{"compound": "barium samarium nickel oxide (BaSm₂NiO₅)", "space_group": "Immm, no. 71", "method": "r2SCAN+U", "atomic volume [Å^3/atom]": 14, "experiment": "volume = 14.36 Å³/atom (diffraction)"}